PBE run on Bi1 Na2 O6 Ta1 (space group P4/mmm) finished: calculated band gap = 0.00 eV
PBEsol run on O4 Ti1 W1 (space group Cmmm), (100) face, 13.3 Å film finished: surface energy = 0.94 J/m2
mBJ run on B20 CoGe (space group P213), neutral Ge vacancy, 32-atom cell finished: net spin moment of the cell = 12.01 μB, largest spin moment on one atom = 1.077 μB
r²SCAN run on K6 Mn1 O4 (space group P6₃mc) finished: largest spin moment on one atom = 3.768 μB
PET-OMAD-S (machine-learned potential) run on Au2In3Sn (space group R3m) finished: bulk modulus = 68 GPa
PBE+D3(BJ) run on In2 Se1 Te1 (space group R3m), free-standing 2D crystal, 1 layer (remark: doubtful) finished: electron affinity = 4.16 eV
PBEsol run on F4 In1 Li1 (space group Cmmm) finished: volume = 12.2 Å³/atom; vs experimental value: F4 In1 Li1 (Pbcn): volume 11.54 Å³/atom (diffraction)
PBEsol run on Hg2Zn3S4Se (space group R3m), (11-20) surface, 4.0 Å film finished: surface energy = 0.26 J/m2
PBEsol run on hafnium titanate (space group Pmc2₁), (110) face, 3.6 Å film finished: surface energy = 0.46 J/m2
r²SCAN run on SnCSi (space group P3m1), neutral Sn-on-Si antisite (3-fold site), 24-atom cell, from the pure elements (remark: doubtful: it includes the strain energy of another functional's geometry) finished: defect formation energy = 1.53 eV
PBE0@PBE run on β-germanium(IV) nitride, (0001) face, 4.6 Å film finished: calculated smallest direct gap = 2.263 eV
PBE+D3(BJ) run on Sb8Se5STe6 (space group P1) finished: volume = 28.9 Å³/atom
LDA run on C4 Si1 Sn3 (space group P-43m) finished: Vickers hardness (empirical estimate) = 15.96 GPa, longitudinal speed of sound in a polycrystal = 6.888 km/s, transverse speed of sound in a polycrystal = 4.072 km/s, elastic Debye temperature = 556.2 K
PET-OMat-S+D3(BJ) (machine-learned potential) run on Sn2AsPCl2 (space group Pm) finished: volume = 29.2 Å³/atom
LAK run on Cd4 S1 Se1 Te2 (space group R3m), Ag_{Cd} (next to 3 Se and 1 Te), 1 in 16 (remark: doubtful: it includes the strain energy of another functional's geometry) finished: substitution energy = 1.78 eV
RPBE run on Al3Ag (space group Pm-3m), (111) surface, 14.1 Å film finished: work function = 3.81 eV
r2SCAN+rVV10 run on aluminium chloride (space group C2/m), free-standing 2D crystal, 3 layers finished: ionization energy = 8.15 eV
PBE run on In1 K2 Tl1 (space group F-43m), (110) face, 5.8 Å film finished: surface energy = 0.10 J/m2
HSE06@PBE run on Na2CdSiO4 (space group C2221), neutral O vacancy (site 2 of 2), 32-atom cell finished: calculated widest gap near the Fermi level = 3.261 eV, calculated gap between filled and empty levels = 3.261 eV
HSE06 run on Br1 Cl3 Na4 (space group Immm), under -0.75% of biaxial strain in the (100) plane finished: calculated widest gap near the Fermi level = 6.055 eV, calculated gap between filled and empty levels = 6.055 eV
PBE run on CaMn2Sb2 (space group P-3m1), Sn substituting for Sb, 1 in 12 finished: lattice constant a = 4.439 Å, lattice constant c = 7.514 Å, mean distance from the doped site to its 4 nearest neighbours = 2.710 Å, change in volume per atom = -0.128 %
RPBE run on MnP-type NiSi (space group Pnma), (100) surface, 7.7 Å film finished: density of states within about 0.2 eV of the Fermi level = 0.585 states/eV per atom
r²SCAN run on cubic gallium(III) phosphide, (110) face, 9.6 Å film finished: ionization energy = 5.56 eV; vs experimental value: ionisation energy 5.95 eV ((110) face)
r2SCAN+D3(BJ) run on S4 Sn1 Zr1 (space group P2/m), free-standing 2D crystal, 1 layer finished: electron affinity = 6.25 eV